Computed values

* rhombohedral Pb2Zn3Se4Te [R3m]: r²SCAN atomic volume 29.0 A^3/atom
* CaClI [C2/m], -3% uniaxial strain along [001]: r2SCAN+D3(BJ) lowest optical phonon frequency at Γ (imaginary shown as negative) 44.38 1/cm
* tetragonal Ti8NbVCo2 [I4/mmm], +3% biaxial strain parallel to (001), zero out-of-plane strain: HSE calculated band-gap energy 0.00 eV
* orthorhombic ordered Hg0.6Zn0.4S [Imm2]: GGA-PBEsol Θ_D (elastic) 215.7 K
* trigonal SrMg2P2 [P-3m1]: WC calculated E_g^dir 2.107 eV
* tetragonal ZnIn6SnN8 [P-42m]: r²SCAN atomic volume 15.1 A^3/atom
* rhombohedral Ta2ZnC [R-3m]: GGA-PBEsol (remark: without LO-TO splitting) highest-frequency Γ mode without LO–TO splitting 695 1/cm
* HfAg [P4/nmm]: rSCAN density of states within about 0.2 eV of the Fermi energy 0.512 states/eV per atom, mean Fermi velocity ⟨v_F⟩ 4.650 10⁵ m/s
* LaMnAs [P4/nmm]: r2SCAN+D3(BJ) (remark: doubtful) bulk elastic modulus 71 GPa
* perovskite BiInO3 [Pna2_1], (010) plane strained biaxially by +1.5%: HSE calculated E_g^dir 4.381 eV
* orthorhombic ordered Ba0.75Sr0.25O2 [Imm2]: r²SCAN hole effective mass (harmonic mean over directions) 2.527 m0, VRH shear modulus G 13.76 GPa, isotropic Young's modulus in the Voigt–Reuss–Hill (VRH) scheme 36.84 GPa, highest Γ-point phonon frequency of the simulation cell 903.2 1/cm, Poisson's ratio (Hill) 0.339, longitudinal acoustic velocity (polycrystalline average) 3.592 km s⁻¹
* tetragonal RhCu [P4mm], cell parameters taken from PtCu: vdW-DF density of states within about 0.2 eV of the Fermi energy 1.464 states/eV per atom
* tetragonal Y3TiRu4 [P4/mmm]: GGA-PBEsol C44 40.69 GPa, Poisson's ratio (Hill) 0.333, longitudinal acoustic velocity (polycrystalline average) 5.038 km s⁻¹, isotropic aggregate V_S 2.519 km s⁻¹, Θ_D (elastic) 323.4 K
* Hg3S2Se [Imm2]: PET-MAD-S 1.6 (machine-learned potential) VRH shear modulus G 12.86 GPa, isotropic Young's modulus in the Voigt–Reuss–Hill (VRH) scheme 35.60 GPa, Poisson's ratio (Hill) 0.384, longitudinal acoustic velocity (polycrystalline average) 3.010 km s⁻¹, isotropic aggregate V_S 1.305 km s⁻¹, Θ_D (elastic) 145.7 K
* monoclinic Zn2As2O7 [C2/m], cell parameters taken from Mn2As2O7: TASK calculated band-gap energy 3.50 eV
* tetragonal Pb4HgTeSe4 [I4/m]: TM calculated band-gap energy 0.00 eV
* Au [Fm-3m]: HISS atomic volume 17.5 A^3/atom [experiment: volume 16.96 Å³/atom (diffraction)]
* cubic Nb2FeMn [Fm-3m]: MACE-MPA-0 (machine-learned potential) VRH shear modulus G 59.32 GPa, isotropic Young's modulus in the Voigt–Reuss–Hill (VRH) scheme 160.9 GPa, C11 279.5 GPa, C12 139.4 GPa, C44 53.07 GPa, Poisson's ratio (Hill) 0.356
* cubic ScPtPdIn [F-43m], -3.6% biaxial strain parallel to (111), zero out-of-plane strain: MACE-MPA-0 (machine-learned potential) E_strain 48.26 meV per atom, mean in-plane normal stress in the tension-positive convention -13.46 GPa
* orthorhombic CaLaSi2 [Pmc2_1]: GGA-PBEsol calculated band-gap energy 0.00 eV
* hexagonal Y2In [P6_3/mmc], ε_[1-100] = +2.4%, uniaxial: r²SCAN atomic volume 28.6 A^3/atom [experiment: unstrained Y2In (P63/mmc): volume 28.26 Å³/atom (diffraction)]
* tetragonal AgCo7 [P4/mmm]: LDA calculated band-gap energy 0.00 eV
* W2IrNi [Pmm2], -1.5% uniaxial strain along [100]: r²SCAN calculated band-gap energy 0.00 eV
* cubic SrCaAgSb [F-43m]: GW (G₀W₀@r2SCAN) calculated E_g^dir 0.236 eV